Relaxed structures from a DFT study of Be on In's site in InN (P63mc)

They can include metastable forms and reference structures, such as a clean host or a free molecule. Learned potentials proposed many of the starting structures, and made any amorphous part.

A periodic cell (BeIn69N70, atomic moments summing to 0.7 μB), relaxed in r2SCAN with forces of up to 0.21 eV/Å left:
140
Lattice="10.6423 6.1444 -5.7219 3.5474 12.2887 5.7219 12.4161 -3.0722 5.7219" pbc="T T T"
N 11.207 8.085 -4.807
N 12.43 5.149 -3.599
N 8.863 5.167 -3.578
N 10.796 8.145 -3.507
In 7.089 4.123 -2.884
In 10.643 4.138 -2.895
In 8.842 7.198 -2.881
In 12.548 7.104 -2.718
N 7.059 4.115 -0.71
N 10.626 4.118 -0.717
N 14.173 4.098 -0.706
N 17.728 4.11 -0.691
N 8.863 7.192 -0.715
N 15.933 7.177 -0.697
N 10.631 10.248 -0.677
N 14.165 10.253 -0.704
N 12.418 13.352 -0.697
N 12.417 7.161 -0.585
In 3.307 1.95 0.007
In 14.177 2.049 -0.005
In 7.033 2.064 -0.018
In 10.61 2.062 -0.029
In 5.243 5.076 -0.017
In 8.841 5.132 -0.02
In 12.403 5.093 0.041
In 15.944 5.129 -0.002
In 19.492 5.164 -0.027
In 7.063 8.187 -0.011
In 10.626 8.201 0.03
In 14.194 8.222 0.039
In 17.693 8.222 -0.007
In 8.85 11.286 0.01
In 12.411 11.3 0.003
In 15.932 11.299 -0.015
In 14.185 14.415 -0.014
N 10.62 2.057 2.14
N 5.32 -1.022 2.168
N 3.556 2.035 2.173
N 14.162 2.039 2.17
N 17.704 2.047 2.175
N 7.082 2.071 2.152
N 1.738 5.113 2.153
N 5.283 5.125 2.154
N 8.85 5.132 2.154
N 12.401 5.115 2.202
N 15.933 5.12 2.174
N 19.484 5.137 2.152
N 7.079 8.195 2.159
N 10.628 8.203 2.19
N 14.179 8.21 2.201
N 17.709 8.2 2.165
N 21.268 8.191 2.156
N 8.859 11.279 2.175
N 12.406 11.284 2.171
N 15.942 11.282 2.157
N 19.496 11.267 2.163
N 17.724 14.333 2.167
N 10.622 14.359 2.163
N 14.177 14.37 2.16
In 5.334 1.028 2.847
In 8.846 1.045 2.842
In 12.38 1.008 2.832
In 3.519 4.088 2.842
In 7.068 4.115 2.845
In 5.299 7.175 2.845
In 17.714 10.252 2.845
In 12.399 13.339 2.848
In 17.735 16.38 2.837
In 15.931 1.003 2.863
In 10.615 4.095 2.859
In 14.171 4.077 2.884
In 17.712 4.096 2.857
In 8.849 7.175 2.865
In 12.405 7.172 2.869
In 15.946 7.167 2.876
In 19.484 7.183 2.858
In 23.038 7.219 2.895
In 7.088 10.242 2.861
In 10.633 10.257 2.867
In 14.178 10.262 2.877
In 21.27 10.252 2.857
In 8.849 13.331 2.88
In 15.942 13.325 2.858
In 19.501 13.315 2.859
N 10.741 -1.824 5.035
N 12.255 0.862 4.989
N 15.867 0.94 5.039
N 8.804 1.063 5.011
N 7.061 4.126 5.018
N 10.617 4.099 5.031
N 17.702 4.07 5.029
N 15.939 7.145 5.047
N 5.294 7.203 5.017
N 8.848 7.184 5.033
N 12.407 7.168 5.041
N 19.5 7.171 5.027
N 17.733 10.234 5.009
N 3.576 10.346 5.03
N 7.075 10.263 5.031
N 10.634 10.251 5.035
N 14.187 10.255 5.047
N 21.293 10.263 5.028
N 8.785 13.338 5.05
N 12.373 13.331 5.019
N 15.943 13.313 5.033
N 19.506 13.315 5.032
N 23.105 13.394 5.045
N 14.143 4.013 5.055
Be 11.942 -0.727 5.429
In 14.05 1.917 5.702
In 10.591 2.047 5.697
In 8.843 5.133 5.715
In 12.399 5.115 5.722
In 15.917 5.083 5.722
In 7.069 8.217 5.717
In 10.63 8.2 5.722
In 14.177 8.203 5.733
In 17.718 8.192 5.717
In 8.855 11.283 5.714
In 12.405 11.284 5.719
In 15.979 11.259 5.731
In 19.496 11.26 5.718
In 23.064 11.321 5.713
In 5.342 11.448 5.657
In 21.279 14.348 5.723
In 24.881 14.508 5.693
N 12.402 5.136 7.897
N 15.94 5.135 7.894
N 10.633 8.196 7.894
N 14.182 8.228 7.91
N 17.736 8.197 7.882
N 16.016 11.236 7.904
N 12.411 11.281 7.889
N 19.487 11.251 7.885
In 14.174 4.098 8.569
In 12.415 7.188 8.592
In 15.957 7.19 8.574
In 10.64 10.245 8.578
In 14.2 10.285 8.586
In 17.762 10.211 8.697

A periodic cell (BeIn69N70, charge +2, atomic moments summing to 0.7 μB), relaxed in r2SCAN with forces of up to 0.48 eV/Å left:
140
Lattice="10.6423 6.1444 -5.7219 3.5474 12.2887 5.7219 12.4161 -3.0722 5.7219" pbc="T T T"
N 12.43 5.13 -3.615
N 8.873 5.163 -3.592
N 10.76 8.087 -3.528
In 7.083 4.089 -2.895
In 10.648 4.123 -2.887
In 8.62 7.086 -2.762
In 12.682 7.02 -2.705
N 7.078 4.111 -0.725
N 10.634 4.112 -0.717
N 14.174 4.099 -0.718
N 17.729 4.105 -0.701
N 8.855 7.183 -0.669
N 15.931 7.18 -0.724
N 14.171 10.241 -0.719
N 10.641 10.255 -0.659
N 12.434 13.343 -0.711
N 12.42 7.162 -0.619
In 3.453 1.925 -0.084
In 14.189 2.049 -0.014
In 7.083 2.061 -0.028
In 10.634 2.053 -0.027
In 5.268 5.078 -0.028
In 8.855 5.103 0.006
In 12.407 5.086 0.039
In 15.943 5.132 -0.023
In 19.483 5.153 -0.044
In 7.043 8.197 0.018
In 10.637 8.199 0.018
In 14.203 8.223 0.044
In 17.701 8.211 -0.017
In 8.836 11.289 0.024
In 12.445 11.304 0.019
In 15.942 11.285 -0.016
In 14.2 14.407 -0.016
N 23.3 5.028 1
N 3.55 2.034 2.102
N 7.097 2.07 2.139
N 10.635 2.054 2.146
N 1.75 5.106 2.134
N 5.288 5.115 2.141
N 19.463 5.144 2.139
N 21.242 8.208 2.146
N 10.649 14.346 2.14
N 5.321 -1.024 2.157
N 14.177 2.041 2.165
N 17.724 2.048 2.16
N 8.856 5.123 2.165
N 12.401 5.117 2.191
N 15.922 5.127 2.153
N 7.082 8.185 2.172
N 10.637 8.194 2.169
N 14.178 8.204 2.196
N 17.71 8.195 2.154
N 8.871 11.261 2.173
N 12.417 11.277 2.173
N 15.942 11.274 2.155
N 19.483 11.271 2.151
N 17.727 14.321 2.156
N 14.187 14.371 2.153
In 5.357 1.027 2.825
In 8.859 1.038 2.834
In 12.398 1.012 2.812
In 15.95 1.01 2.838
In 3.533 4.078 2.836
In 7.072 4.109 2.847
In 17.671 4.094 2.844
In 17.712 10.247 2.841
In 8.887 13.312 2.843
In 12.421 13.331 2.847
In 17.753 16.352 2.828
In 10.624 4.093 2.862
In 14.167 4.082 2.871
In 5.306 7.16 2.852
In 8.861 7.171 2.86
In 12.407 7.168 2.872
In 15.946 7.168 2.869
In 19.469 7.187 2.865
In 7.101 10.23 2.862
In 10.647 10.242 2.862
In 14.186 10.252 2.88
In 21.251 10.291 2.85
In 15.948 13.317 2.852
In 19.502 13.314 2.854
In 23.019 7.464 2.979
N 10.733 -1.85 4.994
N 12.286 0.849 4.994
N 15.895 0.932 5.018
N 8.824 1.049 5.007
N 14.153 4.007 5.045
N 7.069 4.111 5.014
N 10.63 4.091 5.03
N 17.712 4.065 5.013
N 15.951 7.14 5.038
N 5.301 7.187 5.017
N 8.862 7.172 5.025
N 12.416 7.155 5.038
N 19.505 7.165 5.027
N 7.098 10.243 5.03
N 10.654 10.23 5.026
N 14.2 10.245 5.049
N 17.745 10.229 5.007
N 3.59 10.342 5.024
N 21.303 10.256 5.02
N 8.866 13.306 5.013
N 12.406 13.322 5.014
N 15.961 13.308 5.029
N 19.516 13.311 5.029
N 23.113 13.387 5.035
Be 11.841 -0.693 5.323
In 5.378 11.407 5.641
In 14.09 1.926 5.677
In 10.599 2.052 5.684
In 8.848 5.125 5.703
In 12.408 5.107 5.72
In 15.928 5.081 5.709
In 7.082 8.192 5.709
In 10.639 8.184 5.722
In 14.185 8.191 5.721
In 17.721 8.19 5.713
In 8.884 11.255 5.706
In 12.415 11.275 5.708
In 15.987 11.257 5.716
In 19.507 11.26 5.707
In 23.079 11.311 5.693
In 21.288 14.345 5.708
In 24.884 14.482 5.671
N 12.409 5.126 7.895
N 15.962 5.132 7.879
N 10.637 8.189 7.893
N 14.192 8.21 7.897
N 17.748 8.194 7.887
N 16.018 11.24 7.901
N 19.516 11.25 7.881
N 12.412 11.277 7.88
In 14.196 10.266 8.537
In 14.2 4.122 8.561
In 12.42 7.185 8.58
In 15.966 7.183 8.566
In 10.643 10.239 8.567
In 17.774 10.219 8.633

A periodic cell (BeIn35N36, charge +3, net moment 2 μB), relaxed in HSE06 with forces of up to 0.24 eV/Å left:
72
Lattice="10.6423 0 0 5.3212 9.2165 0 0 0 11.4437" pbc="T T T"
N 10.967 1.888 0.959
N 10.776 1.846 2.109
N 3.581 2.035 2.116
N 7.101 2.067 2.102
N 5.309 5.124 2.132
N 8.857 5.099 2.101
N 12.417 5.089 2.098
N 7.124 8.164 2.108
N 10.671 8.172 2.138
N 14.217 8.211 2.1
In 5.361 1.004 2.821
In 3.552 4.094 2.84
In 7.076 4.103 2.836
In 8.901 7.144 2.818
In 5.322 7.161 2.834
In 12.458 7.151 2.799
In 8.632 0.905 2.94
In 2.076 0.845 2.984
In 10.633 4.408 2.953
N 5.36 1.012 4.979
N 8.884 1.017 5.021
N 3.559 4.087 4.995
N 7.103 4.095 4.991
N 10.66 4.093 5.021
N 8.902 7.146 4.978
N 5.339 7.169 4.99
N 12.453 7.151 4.969
N 1.833 0.992 5.069
In 10.668 2.036 5.654
In 3.626 2.063 5.703
In 7.101 2.067 5.715
In 5.331 5.12 5.685
In 8.855 5.113 5.718
In 12.458 5.126 5.725
In 7.124 8.121 5.701
In 10.68 8.176 5.672
In 14.211 8.166 5.719
N 10.679 2.027 7.824
N 10.671 8.174 7.84
N 3.592 2.039 7.879
N 7.11 2.052 7.865
N 5.315 5.12 7.854
N 8.869 5.103 7.864
N 12.419 5.107 7.881
N 7.123 8.151 7.877
N 14.204 8.194 7.878
In 1.812 0.996 8.326
In 5.364 0.989 8.538
In 8.887 1.031 8.517
In 3.556 4.095 8.544
In 7.082 4.1 8.545
In 10.642 4.076 8.517
In 8.92 7.146 8.539
In 5.324 7.157 8.544
In 12.435 7.16 8.562
N 5.382 0.988 10.713
N 9.004 1.193 10.687
N 10.561 3.913 10.684
N 3.522 4.06 10.719
N 7.054 4.123 10.715
N 8.934 7.136 10.713
N 12.477 7.139 10.738
N 5.342 7.208 10.72
Be 10.113 2.365 10.989
In 3.7 2.07 11.418
In 7.139 2.079 11.368
In 12.351 5.037 11.364
In 5.291 5.138 11.412
In 8.864 5.074 11.367
In 7.157 8.054 11.409
In 10.702 8.161 11.414
In 14.236 8.295 11.368

A periodic cell (BeIn35N36, charge +2, net moment 1 μB), relaxed in HSE06 with forces of up to 0.22 eV/Å left:
72
Lattice="10.6423 0 0 5.3212 9.2165 0 0 0 11.4437" pbc="T T T"
N 10.887 1.927 0.972
N 10.789 1.903 2.137
N 3.572 2.031 2.074
N 7.104 2.068 2.102
N 5.308 5.127 2.125
N 8.857 5.102 2.102
N 12.412 5.086 2.096
N 7.123 8.179 2.066
N 10.672 8.175 2.126
N 14.219 8.218 2.098
In 5.343 1.014 2.795
In 3.555 4.075 2.815
In 7.074 4.107 2.828
In 5.343 7.171 2.81
In 8.886 7.157 2.793
In 12.455 7.151 2.789
In 2.071 0.85 2.966
In 8.627 0.905 2.952
In 10.628 4.392 2.957
N 1.833 0.993 5.047
N 5.355 1.015 4.965
N 8.895 1.021 5.032
N 3.562 4.079 4.982
N 7.104 4.096 4.986
N 10.662 4.083 5.031
N 5.348 7.173 4.977
N 8.898 7.152 4.962
N 12.455 7.152 4.962
In 10.697 2.022 5.696
In 3.609 2.051 5.722
In 7.096 2.066 5.71
In 5.328 5.122 5.677
In 8.857 5.12 5.71
In 12.464 5.122 5.719
In 7.127 8.143 5.721
In 10.676 8.179 5.664
In 14.219 8.162 5.715
N 5.315 5.12 7.849
N 10.673 8.172 7.833
N 3.581 2.027 7.877
N 7.114 2.049 7.86
N 10.718 2.003 7.86
N 8.873 5.101 7.857
N 12.424 5.104 7.876
N 7.127 8.166 7.875
N 14.208 8.19 7.874
In 5.359 0.992 8.541
In 8.898 1.031 8.516
In 7.085 4.099 8.542
In 10.645 4.066 8.517
In 8.913 7.148 8.544
In 1.835 0.981 8.585
In 3.559 4.08 8.55
In 5.339 7.16 8.551
In 12.437 7.157 8.56
N 5.363 0.998 10.713
N 8.987 1.197 10.684
N 10.547 3.925 10.684
N 3.524 4.031 10.725
N 7.053 4.123 10.711
N 12.48 7.138 10.737
N 5.367 7.224 10.726
N 8.915 7.15 10.714
Be 10.096 2.375 10.993
In 3.521 1.952 11.33
In 7.169 8.271 11.323
In 7.106 2.077 11.362
In 12.357 5.028 11.355
In 5.287 5.144 11.399
In 8.849 5.106 11.362
In 10.693 8.165 11.394
In 14.247 8.296 11.358

A periodic cell (BeIn35N36, charge +1, net moment 2 μB), relaxed in HSE06 with forces of up to 0.79 eV/Å left:
72
Lattice="10.6423 0 0 5.3212 9.2165 0 0 0 11.4437" pbc="T T T"
N 10.978 1.92 1.036
N 3.571 2.019 2.087
N 7.118 2.047 2.117
N 5.316 5.117 2.12
N 8.877 5.094 2.116
N 12.415 5.087 2.104
N 7.127 8.178 2.079
N 10.672 8.172 2.122
N 14.214 8.198 2.101
N 10.694 2.011 2.282
In 5.352 1.005 2.803
In 3.553 4.072 2.806
In 7.089 4.095 2.82
In 8.898 7.145 2.8
In 12.449 7.142 2.792
In 5.341 7.165 2.803
In 1.961 0.907 2.916
In 8.765 0.946 2.896
In 10.649 4.214 2.901
N 1.828 0.996 5.029
N 5.358 1.01 4.973
N 8.9 1.02 5.022
N 3.564 4.078 4.98
N 7.106 4.094 4.983
N 10.664 4.08 5.028
N 5.348 7.169 4.976
N 8.902 7.152 4.969
N 12.455 7.151 4.97
In 3.603 2.043 5.702
In 10.695 2.024 5.7
In 7.112 2.054 5.694
In 5.331 5.119 5.676
In 8.874 5.113 5.693
In 12.45 5.115 5.704
In 7.131 8.152 5.702
In 10.679 8.176 5.672
In 14.217 8.175 5.702
N 8.876 5.097 7.848
N 10.675 8.17 7.843
N 3.583 2.023 7.864
N 7.121 2.046 7.852
N 10.725 1.998 7.865
N 5.316 5.118 7.851
N 12.422 5.099 7.871
N 7.131 8.165 7.862
N 14.21 8.194 7.871
In 5.363 0.996 8.54
In 8.906 1.037 8.536
In 3.555 4.074 8.545
In 7.09 4.095 8.54
In 10.643 4.057 8.53
In 8.911 7.141 8.543
In 5.341 7.164 8.545
In 1.843 0.976 8.599
In 12.444 7.15 8.562
N 5.365 1.002 10.713
N 8.992 1.209 10.697
N 10.538 3.921 10.685
N 3.52 4.03 10.719
N 7.053 4.121 10.709
N 8.911 7.146 10.713
N 12.48 7.135 10.735
N 5.366 7.223 10.719
Be 10.146 2.354 11.077
In 3.521 1.956 11.348
In 7.164 8.268 11.34
In 7.115 2.075 11.378
In 12.347 5.016 11.372
In 5.287 5.141 11.395
In 8.854 5.099 11.377
In 10.694 8.164 11.393
In 14.251 8.303 11.37

A periodic cell (BeIn35N36, net moment 1 μB), relaxed in HSE06 with forces of up to 0.40 eV/Å left:
72
Lattice="10.6423 0 0 5.3212 9.2165 0 0 0 11.4437" pbc="T T T"
N 11.283 1.927 0.859
N 3.612 2.019 2.142
N 7.131 2.055 2.116
N 5.319 5.121 2.123
N 8.888 5.082 2.119
N 12.423 5.101 2.114
N 7.143 8.176 2.088
N 10.678 8.171 2.128
N 14.22 8.214 2.11
N 10.85 1.982 2.154
In 5.383 1.003 2.813
In 8.899 1.036 2.791
In 3.557 4.073 2.816
In 7.095 4.094 2.818
In 10.667 4.115 2.839
In 8.907 7.136 2.798
In 5.349 7.175 2.797
In 12.458 7.156 2.799
In 1.94 0.938 2.925
N 5.372 1.005 4.987
N 8.926 1.031 4.968
N 3.563 4.076 4.991
N 7.106 4.089 4.988
N 10.672 4.058 4.995
N 8.911 7.141 4.971
N 5.349 7.164 4.975
N 12.458 7.153 4.981
N 1.844 0.98 5.059
In 3.61 2.033 5.709
In 7.137 2.039 5.682
In 10.707 2.013 5.71
In 5.329 5.116 5.68
In 8.89 5.097 5.676
In 12.44 5.109 5.695
In 7.138 8.141 5.703
In 10.679 8.176 5.681
In 14.223 8.197 5.681
N 8.868 5.089 7.838
N 3.564 2.019 7.868
N 7.11 2.036 7.854
N 10.718 1.99 7.878
N 5.297 5.111 7.856
N 12.406 5.101 7.869
N 7.118 8.146 7.857
N 10.66 8.176 7.855
N 14.2 8.204 7.865
In 10.63 4.05 8.543
In 7.079 4.09 8.535
In 8.897 7.133 8.549
In 5.326 7.162 8.546
In 1.834 0.952 8.639
In 5.335 1.006 8.572
In 8.899 1.043 8.566
In 3.533 4.063 8.557
In 12.433 7.155 8.562
N 5.28 1.028 10.741
N 8.962 1.221 10.732
N 10.503 3.941 10.693
N 3.479 4.033 10.729
N 7.023 4.127 10.703
N 5.338 7.219 10.72
N 8.886 7.15 10.717
N 12.453 7.153 10.736
Be 10.188 2.333 11.121
In 7.132 8.284 11.344
In 3.354 1.97 11.431
In 7.066 2.078 11.382
In 12.315 5.03 11.383
In 5.255 5.135 11.397
In 8.825 5.102 11.382
In 10.661 8.186 11.399
In 14.23 8.31 11.382

A periodic cell (BeIn35N36, charge -1), relaxed in HSE06:
72
Lattice="10.6423 0 0 5.3212 9.2165 0 0 0 11.4437" pbc="T T T"
Be 10.639 2.049 0.019
N 10.642 2.045 1.885
N 3.55 2.049 2.155
N 7.097 2.048 2.154
N 5.324 5.119 2.168
N 8.87 5.116 2.153
N 12.42 5.117 2.154
N 7.096 8.19 2.152
N 10.644 8.19 2.164
N 14.193 8.188 2.153
In 5.323 1.027 2.84
In 1.72 1.055 2.752
In 8.924 1.052 2.753
In 10.645 4.029 2.752
In 7.103 4.092 2.849
In 5.324 7.173 2.848
In 8.865 7.163 2.839
In 12.422 7.163 2.84
In 3.545 4.092 2.85
N 1.772 1.034 4.957
N 5.329 1.031 5.024
N 8.887 1.034 4.957
N 3.551 4.097 5.03
N 7.109 4.096 5.029
N 10.651 4.086 4.957
N 5.329 7.177 5.028
N 8.874 7.169 5.024
N 12.428 7.169 5.024
In 3.535 2.038 5.711
In 7.124 2.038 5.711
In 10.65 2.051 5.689
In 5.33 5.125 5.71
In 8.899 5.112 5.71
In 12.402 5.112 5.71
In 7.104 8.221 5.709
In 10.651 8.196 5.712
In 14.197 8.221 5.71
N 10.645 2.045 7.839
N 3.53 2.034 7.895
N 7.119 2.033 7.895
N 5.324 5.119 7.879
N 8.893 5.106 7.895
N 12.398 5.106 7.894
N 7.098 8.215 7.893
N 10.644 8.19 7.886
N 14.192 8.215 7.894
In 5.324 1.026 8.583
In 3.546 4.092 8.571
In 7.102 4.091 8.57
In 5.323 7.173 8.571
In 8.867 7.164 8.583
In 12.422 7.164 8.582
In 1.729 1.05 8.662
In 8.917 1.048 8.661
In 10.646 4.038 8.662
N 3.561 4.103 10.738
N 7.103 4.102 10.738
N 5.331 7.171 10.738
N 5.329 1.041 10.756
N 9.073 1.143 10.835
N 1.584 1.151 10.833
N 10.656 3.861 10.834
N 8.866 7.164 10.757
N 12.436 7.163 10.756
In 7.176 2.049 11.422
In 3.481 2.051 11.423
In 5.332 5.126 11.433
In 8.92 5.061 11.421
In 12.385 5.059 11.422
In 10.651 8.196 11.431
In 7.071 8.265 11.42
In 14.231 8.262 11.421

A periodic cell (BeIn35N36, charge +3, net moment 2 μB), relaxed in DD-RSH-CAM with forces of up to 0.26 eV/Å left:
72
Lattice="10.6423 0 0 5.3212 9.2165 0 0 0 11.4437" pbc="T T T"
N 10.953 1.891 0.971
N 10.766 1.851 2.113
N 3.581 2.036 2.121
N 7.098 2.067 2.101
N 5.309 5.123 2.132
N 8.856 5.099 2.1
N 12.418 5.089 2.097
N 7.123 8.159 2.113
N 10.67 8.172 2.139
N 14.217 8.209 2.099
In 5.36 1.004 2.821
In 3.552 4.096 2.841
In 7.077 4.103 2.835
In 8.902 7.142 2.82
In 12.456 7.15 2.798
In 5.32 7.159 2.836
In 8.629 0.903 2.938
In 10.633 4.399 2.947
In 2.068 0.847 2.978
N 5.362 1.013 4.98
N 8.883 1.017 5.02
N 3.559 4.09 4.997
N 7.104 4.096 4.992
N 10.66 4.095 5.02
N 8.904 7.146 4.98
N 5.337 7.169 4.992
N 12.454 7.153 4.97
N 1.832 0.993 5.07
In 10.665 2.038 5.648
In 3.627 2.064 5.696
In 7.102 2.067 5.716
In 5.331 5.12 5.686
In 8.856 5.114 5.718
In 12.456 5.127 5.725
In 7.124 8.121 5.695
In 10.68 8.177 5.672
In 14.21 8.168 5.72
N 10.675 2.03 7.818
N 10.67 8.174 7.841
N 3.593 2.041 7.875
N 7.11 2.051 7.868
N 5.315 5.12 7.855
N 8.87 5.103 7.867
N 12.418 5.108 7.884
N 7.123 8.15 7.873
N 14.204 8.196 7.881
In 1.81 0.999 8.302
In 5.362 0.99 8.537
In 8.889 1.033 8.519
In 3.555 4.095 8.541
In 7.082 4.101 8.545
In 10.641 4.074 8.518
In 8.919 7.148 8.537
In 5.324 7.159 8.542
In 12.434 7.16 8.563
N 5.386 0.989 10.713
N 9.014 1.197 10.691
N 10.565 3.904 10.688
N 3.525 4.062 10.718
N 7.056 4.123 10.716
N 8.937 7.134 10.713
N 12.478 7.14 10.74
N 5.343 7.206 10.719
Be 10.112 2.367 10.995
In 3.708 2.075 11.423
In 7.142 2.079 11.367
In 12.354 5.036 11.364
In 5.293 5.138 11.411
In 8.867 5.07 11.365
In 7.158 8.039 11.416
In 10.702 8.162 11.415
In 14.239 8.295 11.368

A periodic cell (BeIn35N36, charge +2, net moment 1 μB), relaxed in DD-RSH-CAM with forces of up to 0.27 eV/Å left:
72
Lattice="10.6423 0 0 5.3212 9.2165 0 0 0 11.4437" pbc="T T T"
N 10.879 1.931 0.983
N 10.781 1.908 2.14
N 3.575 2.034 2.08
N 7.103 2.067 2.102
N 5.309 5.126 2.126
N 8.857 5.102 2.101
N 12.414 5.086 2.096
N 7.122 8.174 2.071
N 10.671 8.175 2.127
N 14.219 8.215 2.097
In 5.345 1.014 2.797
In 3.556 4.078 2.818
In 7.076 4.106 2.827
In 5.34 7.169 2.813
In 8.888 7.154 2.794
In 12.454 7.15 2.788
In 8.629 0.905 2.948
In 2.066 0.852 2.957
In 10.629 4.386 2.952
N 1.833 0.994 5.044
N 5.356 1.016 4.966
N 8.893 1.021 5.031
N 3.561 4.082 4.985
N 7.105 4.097 4.987
N 10.662 4.085 5.03
N 5.346 7.172 4.979
N 8.9 7.151 4.963
N 12.455 7.153 4.963
In 10.693 2.025 5.689
In 3.611 2.053 5.714
In 7.097 2.066 5.711
In 5.328 5.122 5.679
In 8.858 5.12 5.711
In 12.462 5.123 5.719
In 7.127 8.141 5.713
In 10.676 8.18 5.665
In 14.218 8.163 5.716
N 10.671 8.172 7.835
N 3.58 2.029 7.872
N 7.113 2.048 7.862
N 10.712 2.006 7.852
N 5.314 5.12 7.851
N 8.873 5.101 7.86
N 12.422 5.104 7.88
N 7.126 8.165 7.869
N 14.207 8.191 7.877
In 5.356 0.993 8.54
In 8.898 1.033 8.517
In 3.559 4.08 8.549
In 7.084 4.1 8.542
In 10.644 4.064 8.519
In 8.911 7.15 8.543
In 5.339 7.161 8.55
In 1.831 0.984 8.556
In 12.435 7.158 8.561
N 5.365 0.999 10.713
N 8.997 1.2 10.687
N 10.55 3.916 10.688
N 3.527 4.032 10.724
N 7.055 4.122 10.711
N 8.916 7.148 10.715
N 12.48 7.138 10.739
N 5.368 7.223 10.726
Be 10.097 2.375 10.998
In 3.532 1.959 11.337
In 7.169 8.258 11.33
In 7.111 2.076 11.36
In 12.36 5.027 11.355
In 5.289 5.143 11.398
In 8.853 5.101 11.36
In 10.692 8.166 11.394
In 14.249 8.295 11.358

A periodic cell (BeIn35N36, charge +1, net moment 2 μB), relaxed in DD-RSH-CAM with forces of up to 0.54 eV/Å left:
72
Lattice="10.6423 0 0 5.3212 9.2165 0 0 0 11.4437" pbc="T T T"
N 10.944 1.928 1.062
N 3.57 2.023 2.091
N 7.116 2.048 2.114
N 5.317 5.117 2.12
N 8.876 5.096 2.114
N 12.414 5.087 2.104
N 7.124 8.178 2.084
N 10.671 8.172 2.123
N 14.213 8.199 2.103
N 10.681 2.019 2.302
In 5.352 1.006 2.801
In 3.554 4.076 2.806
In 7.091 4.094 2.817
In 8.897 7.145 2.799
In 12.448 7.143 2.79
In 5.338 7.163 2.804
In 1.953 0.912 2.911
In 8.765 0.949 2.897
In 10.647 4.213 2.901
N 1.827 0.997 5.029
N 5.356 1.011 4.971
N 8.897 1.019 5.025
N 3.564 4.08 4.981
N 7.108 4.093 4.983
N 10.664 4.083 5.03
N 5.348 7.17 4.978
N 8.901 7.154 4.969
N 12.456 7.152 4.971
In 3.602 2.043 5.698
In 10.692 2.025 5.692
In 7.11 2.054 5.693
In 5.333 5.118 5.674
In 8.874 5.114 5.692
In 12.45 5.115 5.705
In 7.13 8.153 5.699
In 10.679 8.177 5.669
In 14.217 8.175 5.705
N 5.318 5.116 7.849
N 8.876 5.097 7.849
N 10.676 8.168 7.842
N 3.585 2.024 7.864
N 7.119 2.046 7.852
N 10.721 1.999 7.857
N 12.422 5.099 7.873
N 7.13 8.162 7.862
N 14.21 8.193 7.875
In 5.363 0.995 8.538
In 8.906 1.038 8.531
In 3.557 4.075 8.544
In 7.091 4.094 8.541
In 10.642 4.055 8.527
In 8.911 7.14 8.543
In 5.341 7.162 8.545
In 1.838 0.979 8.571
In 12.443 7.15 8.563
N 5.369 1 10.711
N 9.001 1.206 10.692
N 10.546 3.911 10.683
N 3.523 4.033 10.718
N 7.056 4.12 10.709
N 8.916 7.143 10.714
N 12.483 7.134 10.738
N 5.365 7.221 10.72
Be 10.149 2.35 11.08
In 7.165 8.255 11.346
In 3.535 1.962 11.352
In 7.121 2.073 11.375
In 12.35 5.015 11.373
In 5.29 5.139 11.395
In 8.86 5.094 11.375
In 10.696 8.164 11.395
In 14.253 8.303 11.374

A periodic cell (BeIn35N36, net moment 1 μB), relaxed in DD-RSH-CAM with forces of up to 0.41 eV/Å left:
72
Lattice="10.6423 0 0 5.3212 9.2165 0 0 0 11.4437" pbc="T T T"
N 11.23 1.937 0.898
N 3.608 2.019 2.138
N 7.125 2.054 2.115
N 5.317 5.122 2.124
N 8.885 5.084 2.118
N 12.415 5.096 2.113
N 7.138 8.171 2.097
N 10.675 8.17 2.126
N 14.214 8.213 2.112
N 10.818 1.981 2.194
In 5.379 1.001 2.81
In 8.883 1.03 2.806
In 3.554 4.075 2.81
In 7.093 4.094 2.814
In 10.66 4.111 2.845
In 8.908 7.135 2.799
In 5.341 7.173 2.8
In 12.454 7.151 2.795
In 1.934 0.939 2.915
N 5.37 1.006 4.984
N 8.921 1.028 4.98
N 3.565 4.077 4.987
N 7.106 4.09 4.986
N 10.669 4.064 5.003
N 8.909 7.144 4.973
N 5.348 7.166 4.978
N 12.458 7.152 4.978
N 1.844 0.982 5.056
In 3.61 2.036 5.701
In 7.133 2.041 5.683
In 10.705 2.015 5.702
In 5.33 5.117 5.678
In 8.886 5.099 5.676
In 12.442 5.109 5.692
In 7.136 8.144 5.699
In 10.681 8.176 5.677
In 14.22 8.194 5.684
N 8.868 5.093 7.838
N 3.573 2.024 7.865
N 7.113 2.038 7.854
N 10.714 1.996 7.873
N 5.302 5.115 7.854
N 12.408 5.101 7.867
N 7.119 8.15 7.86
N 10.662 8.174 7.852
N 14.201 8.204 7.868
In 7.081 4.092 8.535
In 10.631 4.054 8.539
In 8.899 7.136 8.548
In 5.327 7.164 8.547
In 1.834 0.964 8.599
In 5.342 1.004 8.565
In 8.9 1.042 8.564
In 3.538 4.069 8.552
In 12.435 7.154 8.561
N 5.294 1.023 10.735
N 8.972 1.216 10.73
N 10.511 3.938 10.688
N 3.489 4.035 10.725
N 7.028 4.126 10.702
N 12.461 7.145 10.736
N 5.342 7.219 10.722
N 8.892 7.15 10.719
Be 10.184 2.339 11.13
In 3.398 1.972 11.421
In 7.076 2.077 11.381
In 12.321 5.023 11.383
In 5.262 5.134 11.399
In 8.831 5.099 11.381
In 10.671 8.181 11.397
In 7.138 8.262 11.36
In 14.233 8.308 11.385
